Simulation summary

DFT-r2SCAN predicts that Ba3PtO4 in I4/mmm (+0.5% biaxial strain in the (001) plane) has a calculated smallest direct gap of 2.182 eV.
EAM (force field) gives Ti2CuPd5 in I4/mmm (-2.4% biaxial strain in the (001) plane) (remark: without LO-TO splitting) a highest zone-center phonon of 281 cm-1.
DFT-r2SCAN gives wurtzite indium antimonide in P6_3mc, #186 (+5.4% shear strain between [1-100] and [0001]) a lowest optical phonon at the zone centre (negative if imaginary) of 31.14 cm⁻¹.
DFT-r2SCAN gives ScZr2Al in I-4m2 (remark: without LO-TO splitting) a highest zone-center phonon of 258 cm-1.
DFT-r2SCAN gives tetragonal B2LaMo2N2Y in P4mm, #99 a resistivity at 300 K of 14.9 μΩ cm.
r²SCAN+D3(BJ)-ATM predicts that Mg2WO5 in Cmcm has a hole mass (harmonic mean over directions) of 1.783 m_e.
MACE-MPA-0 (machine-learned potential) predicts that In4Al4P3As5 in Cm (remark: without LO-TO splitting) has a highest zone-center phonon of 383 cm-1.
HISS gives orthorhombic Cu2GeO4 in Fddd, #70 a magnetic moment of 0.00 μB/atom.
DFT (LDA) gives orthorhombic Pt2Ta in Immm, #71 a volume of 15.4 Å³/atom. When Pt2Ta (Cmcm) is measured, the volume is 15.90 Å³/atom (diffraction).
DFT-r2SCAN gives orthorhombic LiSe3SrY in Cmcm, #63 an electron effective mass of 0.48 m_e.
DFT (LDA) predicts that Ti2Pt2GePb in R3m has a bulk modulus of 158 GPa.
DFT-PBEsol gives orthorhombic AuRbS2Zn in Cmme, #67 a bulk modulus of 25 GPa.
DFT-PBEsol predicts that trigonal C2Ga2Hf3Zr in P3m1, #156 has an elastic constant C33 of 255.5 GPa, an elastic constant C44 of 99.89 GPa, a Poisson's ratio (Hill average) of 0.211, a longitudinal speed of sound in a polycrystal of 5.292 km/s, a transverse speed of sound in a polycrystal of 3.203 km/s and an elastic Debye temperature of 417.5 K.
SevenNet-0 (machine-learned potential) predicts that tetragonal CoCuIn2 in P4/mmm, #123 (remark: not the ground state) has a shear modulus (Hill average) of 18.32 GPa, a Young's modulus (Hill average) of 52.13 GPa, an elastic constant C11 of 123.0 GPa, an elastic constant C12 of 108.5 GPa, an elastic constant C13 of 104.6 GPa and an elastic constant C33 of 125.6 GPa.
GAM gives Pb2BiInS5 in Cmc21 (remark: doubtful: it relaxed to a cell whose proportions differ from the given one's by over 8%) a calculated band gap of 1.70 eV.
rVV10 predicts that trigonal S4Se4Sn3Ta in P3m1, #156 (remark: without LO-TO splitting) has a highest zone-center phonon of 326 cm-1.
PET-OMAD-S (machine-learned potential) gives tetragonal AlBP2 in P-4m2, #115 a mean lattice thermal conductivity at 300 K of 94.73 W/(m K), a lattice thermal conductivity across the c axis at 300 K of 102.6 W/(m K), a lattice thermal conductivity along the c axis at 300 K of 79.07 W/(m K) and a mean lattice thermal conductivity at 300 K with a single isotope of each element of 96.12 W/(m K).
DFT-HSE06 gives hexagonal BaO3Pd in P6_3/mmc, #194 a calculated band gap of 3.13 eV.
DFT-HSE06 gives trigonal Al6AsSb5 in P3m1, #156 a calculated smallest direct gap of 1.105 eV and a hole mass (harmonic mean over directions) of 0.223 m_e.
DFT-PBEsol gives SrMgNI in P-6m2 a volume of 21.4 Å³/atom.
DFT-PBEsol gives orthorhombic Ir3Mg in Imm2, #44 (at 6 GPa) (remark: without LO-TO splitting) a highest zone-center phonon of 361 cm-1.
r²SCAN+rVV10 gives rhombohedral PbSSeSn in R-3m, #166 (-2% biaxial strain in the (0001) plane) a volume of 26.0 Å³/atom.
HLE17 gives LaAlTa2O8 in P2/m a calculated smallest direct gap of 2.435 eV.
AM05 predicts that rock-salt strontium oxide in Fm-3m, #225 has a hole mass (harmonic mean over directions) of 0.831 m_e.